Simulation summary

Formula  Space group  Case  Method  Remark  Cell volume per atom [Å³/atom]  experiment
hexagonal MoRh5  No. 189  -  GGA-PBEsol  -  14  -
orthorhombic La2PdIrMg4  No. 38  -  PET-OMAD-S (machine-learned potential)  -  23  -
orthorhombic BaCaZnBi2  No. 36  -  vdW-DF3-opt2  -  32  -
trigonal Mg5ZnSe2Te4  No. 156  -  r²SCAN  -  30  -
orthorhombic AgAu  No. 51  -  r²SCAN  -  17  -
orthorhombic Mg2ZnO3  No. 71  at 4 GPa  GGA-PBEsol  -  9  -
CaPbF6  Fm-3m  at 4 GPa  GGA-PBEsol  -  19  -
tetragonal Ga2PN  No. 123  -1.2% biaxial strain in the (001) plane  PET-OMAD-S (machine-learned potential)  -  13  -
tetragonal SnGeO4  No. 113  -  rigid-ion Morse (force field)  -  11  -
monoclinic LaAuO3  No. 11  -  SevenNet-l3i5+D3(BJ) (machine-learned potential)  -  16  LaAuO3 (Pbcm): volume = 15.02 Å³/atom (diffraction)
monoclinic Ta2CSeTe  No. 8  -  BEEF-vdW  -  19  -
cubic Laves phase NbCr2  -  +1.6% uniaxial strain along [001]  MS-B86bl  -  14  unstrained NbCr2 (Fd-3m): volume = 14.13 Å³/atom (diffraction)
chalcopyrite CuAlSe2  No. 122  -  r²SCAN+D3(BJ)  -  21  volume = 21.54 Å³/atom (diffraction)
cubic Mn8CN  No. 225  -  SevenNet-l3i5 (machine-learned potential)  -  11  -
orthorhombic GaBNAs  No. 26  -  r²SCAN  -  13  -
cubic ZrS2  No. 227  -  HSE06  -  24  -
Ba2PdAuP2  P-6m2  -  r²SCAN  -  25  -
L10 NbIr  -  -0.5% uniaxial strain along [100]  PET-OMAD-S (machine-learned potential)  -  16  unstrained NbIr (P4/mmm): volume = 15.65 Å³/atom (diffraction)
tetragonal Ag2ZnAsS4  No. 121  -  GGA-PBEsol  -  22  -
ZrTa3Si4Te4  I4mm  -1.2% biaxial strain in the (001) plane  r²SCAN+D3(BJ)-ATM+SOC  -  21  -
orthorhombic ZrTi2HfO8  No. 65  -  HSE06  -  11  -
monoclinic KMgCuSe2  No. 13  at 4 GPa  r²SCAN  -  23  -
orthorhombic Cs2Au2ZnHgTe4  No. 21  -  rev-vdW-DF2  -  37  -
hexagonal Na3Sb  No. 194  at 4 GPa  GGA-PBEsol  -  25  Na3Sb (P63/mmc) at ambient pressure: volume = 29.48 Å³/atom (diffraction)
monoclinic TiWGe2Si2  No. 5  -  MS-B86bl  -  15  -
tetragonal RuNi3Al4  No. 123  -  HISS  -  12  -
tetragonal Y4Fe4B3C  No. 107  -  PET-OMat-S (machine-learned potential)  doubtful: it relaxed to a cell whose proportions differ from the given one's by over 8%  16  -
tetragonal Na2HgSiS4  No. 121  -4.5% uniaxial strain along [110]  optPBE-vdW  -  24  -
tetragonal FePt2Zn  No. 123  -  r²SCAN  -  14  -
tetragonal TaWV2Ge2  No. 99  -  optB88-vdW  -  15  -
cubic MgCo2In  No. 225  -  GGA-PBEsol  -  14  -
rutile-type RuO2  -  -  HSE06  -  10  volume = 10.45 Å³/atom (diffraction)